First-principles data

| crystal | space group | functional | fraction of non-O, non-H atoms dissolved or released as gas at pH 1 and 0.8 V [%] | volume of O-bearing solid corrosion products normalized to the volume of material consumed (pH 1, 0.8 V) | Gibbs free energy relative to the stable Pourbaix phases at 0.8 V and pH 1 [eV per atom] |
|---|---|---|---|---|---|
| Nd3Pt7Sb4 | C2/m | a Pourbaix diagram (r²SCAN, with tabulated energies of ions and oxides) | 21 | 0.5 | 1.76 |
| Pt5Cu4Sb | P4/m | a Pourbaix diagram (r²SCAN, with tabulated energies of ions and oxides) | 40 | 0.3 | 0.48 |